Calculations on ordered Ge₀.₇₅Si₀.₂₅O₂ [R3̄, rhombohedral] (-1% (101̄0) biaxial strain) with HSE06@PBE yield a computed VBM–CBM gap of 3.67 eV.
With hybrid DFT (HSE06), we obtain for SC16 gallium arsenide a computed VBM–CBM gap of 0.00 eV. Experimentally, GaAs (phase not stated) has a band gap of 1.43 eV (low-temperature grown).
Calculations on Al₂YTiO₆ [P3̄m1, trigonal] (under +6.75% shear between [11̄00] and [0001]) with WC yield a computed VBM–CBM gap of 0.00 eV.
With HSE06@PBE, we obtain for ordered Hg₀.₅Cd₀.₅CO₃ [R3̄, rhombohedral] a computed VBM–CBM gap of 3.16 eV.
With DFT (r2SCAN), we obtain for SnHfSr₂O₆ [P4/mmm, tetragonal] (P = 5 GPa) a computed VBM–CBM gap of 3.81 eV.
With HSE03, we obtain for SnSi₅C₆ [P3m1, trigonal] a computed VBM–CBM gap of 1.34 eV.
Calculations on ordered Zn₀.₅Hg₀.₅Te [P4/mmm, tetragonal] with PW91 yield a computed VBM–CBM gap of 0.00 eV.
Calculations on GeTiO4 [I41md] with DFT (LDA) yield a computed VBM–CBM gap of 1.21 eV.
Calculations on MgKSb [P4/nmm, tetragonal] ((001) in-plane biaxial strain of -4.5%, no out-of-plane cell relaxation) with HSE06@PBE yield a computed VBM–CBM gap of 2.11 eV.
With hybrid DFT (HSE06), we obtain for a free-standing 2D crystal of MoHfTe₄ (biaxially strained in plane by +0.8%) a computed VBM–CBM gap of 0.00 eV.
Calculations on wurtzite indium phosphide with GW (G0W0 from LDA) yield a computed VBM–CBM gap of 1.20 eV. In the lab, InP (P63mc) shows a band gap of 1.42 eV (nanostructure, 300 K, photoluminescence).
With DFT (PBE), we obtain for ordered Mg₀.₅Cd₀.₅WO₃ [Pmn2₁, orthorhombic] (-3.6% (010) biaxial strain) a computed VBM–CBM gap of 0.00 eV.
Calculations on Hf₂BiKO₆ [P4/mmm, tetragonal] with HSE06@PBE yield a computed VBM–CBM gap of 3.66 eV.
With HSE06@PBE, we obtain for TeSO₆ [R3̄, rhombohedral] a computed VBM–CBM gap of 2.80 eV.
With PBE0, we obtain for TiF2Cl2 [Cmmm] (+0.5% biaxial strain in the (010) plane) a computed VBM–CBM gap of 3.34 eV.
Calculations on Ga₂InYO₆ [R32, rhombohedral] with revPBE yield a computed VBM–CBM gap of 2.10 eV.
Calculations on WGeSi [Pmc2₁, orthorhombic] with DFT (PBE) yield a computed VBM–CBM gap of 0.00 eV.
With DFT (PBEsol), we obtain for L12 Co₃Ti [Pm3̄m, cubic] (P = 8 GPa) a computed VBM–CBM gap of 0.00 eV.
Calculations on Ca3WO6 [R-3] (-1% biaxial strain in the (0001) plane) with HSE06@PBE yield a computed VBM–CBM gap of 5.26 eV. Measurements on unstrained Ca3WO6 (P21/c) find a band gap of 3.6 eV (powder, diffuse reflectance).
With HSE06@PBE, we obtain for Si3N4 [P31c] (on the lattice of Ge3N4) a computed VBM–CBM gap of 4.62 eV. In experiments on unstrained Si3N4 (P31c), the optical gap is 5.6 eV (powder, diffuse reflectance edge).
With HSE06@PBE, we obtain for ZrPbS₃ [Pnma, orthorhombic] a computed VBM–CBM gap of 2.34 eV.
Calculations on TaTlCa₂O₆ [P4/mmm, tetragonal] with HSEsol yield a computed VBM–CBM gap of 1.04 eV.
With DFT (PBE), we obtain for AgNaB₂Te₄ [I422, tetragonal] a computed VBM–CBM gap of 0.00 eV.
Calculations on AlGaNP [P3m1, trigonal] (+2.4% strain along the [112̄0] axis, no transverse cell relaxation) with DFT (LDA) yield a computed VBM–CBM gap of 0.00 eV.
With hybrid DFT (HSE06), we obtain for Nb₂TaAsO₁₀ [Pm, monoclinic] (uniaxially strained by -2% along [010]) a computed VBM–CBM gap of 1.80 eV.
Calculations on FeNi [P6̄m2, hexagonal] (under +1.5% shear between [11̄00] and [0001]) with DFT (PBE) yield a computed VBM–CBM gap of 0.00 eV.
With HSE06@PBE, we obtain for a free-standing 2D crystal of ZrPbBr₆ (biaxially strained in plane by +3%) a computed VBM–CBM gap of 4.13 eV.
Calculations on a free-standing 2D crystal of BiSbS₃ with HSE06@PBE yield a computed VBM–CBM gap of 1.20 eV.
With GW (G0W0 from PBE), we obtain for β-MgCl2 [P-3m1] a computed VBM–CBM gap of 8.13 eV. Experiment gives MgCl2 (R-3m) a band gap of 9.2 eV.
With DFT (r2SCAN), we obtain for TiNb5C3N3 [Cm] (-1.6% biaxial strain in the (010) plane) a computed VBM–CBM gap of 0.00 eV.
With PBE+rVV10L, we obtain for HgCd₂S₃ [Imm2, orthorhombic] (-0.75% (001) biaxial strain) a computed VBM–CBM gap of 0.50 eV.
With PBE+D3, we obtain for ordered AlP₀.₈₇₅As₀.₁₂₅ [Cm, monoclinic] (at the lattice parameters of Ga₈P₇As) a computed VBM–CBM gap of 0.46 eV.